Computed values

Q: What does Stillinger-Weber (force field) give for Cd3S4Se2Zn3 (No. 156) (remark: without LO-TO splitting)?
A: The highest optical phonon frequency at Γ is 443 cm-1.

Q: What does PET-MAD-S 1.6 (machine-learned potential) give for tausonite (O3SrTi) (remark: without LO-TO splitting)?
A: The highest optical phonon frequency at Γ is 522 cm-1.
Measurements on it find a highest zone-centre phonon of 546 cm⁻¹ (cubic perovskite, earlier experimental reports).

Q: What does GFN1-xTB (tight binding) give for zinc-blende InP (F-43m) (+2% biaxial strain in the (001) plane) (remark: without LO-TO splitting)?
A: The highest optical phonon frequency at Γ is 325 cm-1.
When unstrained InP (zinc blende (B3), F-43m) is measured, the highest zone-centre phonon is 306.9 cm⁻¹ (confocal micro-Raman).

Q: What does GGA-PBE give for Ni2SSe (P-6m2) (remark: without LO-TO splitting)?
A: The highest optical phonon frequency at Γ is 224 cm-1.

Q: What does GGA-PBEsol give for Zn4S3Se (P3m1) (remark: without LO-TO splitting)?
A: The highest optical phonon frequency at Γ is 337 cm-1.

Task: estimate the GGA-PBE result for InLiO (P4/mmm) (+0.5% biaxial strain in the (001) plane) (remark: without LO-TO splitting).
Answer: highest optical phonon frequency at Γ 358 cm-1

Task: estimate the rVV10 result for O6Pb2SnTi (No. 99) (remark: without LO-TO splitting).
Answer: highest optical phonon frequency at Γ 787 cm-1

Task: estimate the GFN1-xTB (tight binding) result for rock-salt TiN (Fm-3m) (+1% uniaxial strain along [110]) (remark: without LO-TO splitting).
Answer: highest optical phonon frequency at Γ 296 cm-1

Task: estimate the DFT-LDA result for GaAl2P3 (P3m1) (remark: without LO-TO splitting).
Answer: highest optical phonon frequency at Γ 451 cm-1

Q: What does rigid-ion Morse (force field) give for MgO2Zn (No. 26) (+2% strain applied along the [100] axis) (remark: without LO-TO splitting)?
A: The highest optical phonon frequency at Γ is 636 cm-1.

Task: estimate the GFN1-xTB (tight binding) result for zinc blende GeSi (under 1 GPa) (remark: without LO-TO splitting).
Answer: highest optical phonon frequency at Γ 340 cm-1
Measurements on Si0.5Ge0.5 (diamond-type random alloy, Fd-3m) find a highest zone-centre phonon of 490 cm⁻¹ (film, 300 K, Raman scattering).

Task: estimate the GGA-PBEsol result for Al2CoNi (No. 65) (remark: without LO-TO splitting).
Answer: highest optical phonon frequency at Γ 387 cm-1

Q: What does GGA-PBEsol give for SrSnO3 (Imma) (remark: without LO-TO splitting)?
A: The highest optical phonon frequency at Γ is 729 cm-1.

Task: estimate the Stillinger-Weber (force field) result for CdTe ((110) in-plane biaxial strain of -0.5%) (remark: without LO-TO splitting).
Answer: highest optical phonon frequency at Γ 171 cm-1
Experimentally, unstrained CdTe (F-43m) has a highest zone-centre phonon of 141 cm⁻¹ (Raman scattering).

Q: What does GGA-PBEsol give for Al2AsP (No. 160) (+1% [0001] uniaxial strain, lateral dimensions fixed) (remark: without LO-TO splitting)?
A: The highest optical phonon frequency at Γ is 409 cm-1.

Q: What does MACE-MPA-0 (machine-learned potential) give for AgInPdRe (No. 216) (keeping the MnPdAgIn lattice) (remark: without LO-TO splitting)?
A: The highest optical phonon frequency at Γ is 159 cm-1.

Q: What does PET-OMat-S (machine-learned potential) give for SnGe (F-43m) (remark: without LO-TO splitting)?
A: The highest optical phonon frequency at Γ is 221 cm-1.

Task: estimate the SevenNet-0 (machine-learned potential) result for YAlN2 (P3m1) (remark: without LO-TO splitting).
Answer: highest optical phonon frequency at Γ 667 cm-1

Task: estimate the DFT-LDA result for CaF2 (Fm-3m) (remark: without LO-TO splitting).
Answer: highest optical phonon frequency at Γ 339 cm-1
When it is measured, the highest zone-centre phonon is 320 cm⁻¹ (fluorite, Raman spectroscopy).

Q: What does MACE-MPA-0 (machine-learned potential) give for MnMoN2 (No. 187) (remark: not the ground state; without LO-TO splitting)?
A: The highest optical phonon frequency at Γ is 525 cm-1.

Q: What does DFT-LDA give for TiAsCl (P3m1) (+0.5% biaxial strain in the (0001) plane) (remark: without LO-TO splitting)?
A: The highest optical phonon frequency at Γ is 328 cm-1.

Task: estimate the PET-MAD-S 1.6 (machine-learned potential) result for Ge3P8Si3 (No. 5) (remark: without LO-TO splitting).
Answer: highest optical phonon frequency at Γ 487 cm-1

Q: What does MACE-MPA-0 (machine-learned potential) give for NbP (I41md) (-3% biaxial strain in the (001) plane) (remark: without LO-TO splitting)?
A: The highest optical phonon frequency at Γ is 314 cm-1.
Experiment gives unstrained NbP (non-centrosymmetric body-centred tetragonal (NbAs type), I41md) a highest zone-centre phonon of 389.2 cm⁻¹ (single crystal, 300 K, polarized micro-Raman).

Task: estimate the GFN1-xTB (tight binding) result for CGeSi10 (No. 8) (applied [010]–[001] shear of +2.25%) (remark: without LO-TO splitting).
Answer: highest optical phonon frequency at Γ 603 cm-1

Q: What does GFN1-xTB (tight binding) give for GaInN2 (No. 156) (-0.75% strain applied along the [1-100] axis) (remark: without LO-TO splitting)?
A: The highest optical phonon frequency at Γ is 467 cm-1.

Task: estimate the SevenNet-0 (machine-learned potential) result for HgSeTeZn (No. 160) (remark: without LO-TO splitting).
Answer: highest optical phonon frequency at Γ 176 cm-1

Task: estimate the GGA-PBE result for LiNaTa2O6 (P4/mmm) (remark: without LO-TO splitting).
Answer: highest optical phonon frequency at Γ 891 cm-1

Q: What does MACE-MPA-0 (machine-learned potential) give for Ba2O6RuSn (No. 123) (remark: without LO-TO splitting)?
A: The highest optical phonon frequency at Γ is 621 cm-1.

Task: estimate the EAM (force field) result for Al2Mo (No. 225) (remark: without LO-TO splitting).
Answer: highest optical phonon frequency at Γ 178 cm-1

Task: estimate the GGA-PBEsol result for naquite (FeSi) (remark: without LO-TO splitting).
Answer: highest optical phonon frequency at Γ 480 cm-1
Experiment gives FeSi (P213) a highest zone-centre phonon of 436 cm⁻¹ (cubic B20, Raman scattering).

Q: What does r2SCAN meta-GGA give for PbSSeSn (No. 25) (applied [010]–[100] shear of +1.5%) (remark: without LO-TO splitting)?
A: The highest optical phonon frequency at Γ is 176 cm-1.

Q: What does GGA-PBEsol give for Sc3AlN4 (C2/m) (-2.4% biaxial strain in the (001) plane) (remark: without LO-TO splitting)?
A: The highest optical phonon frequency at Γ is 696 cm-1.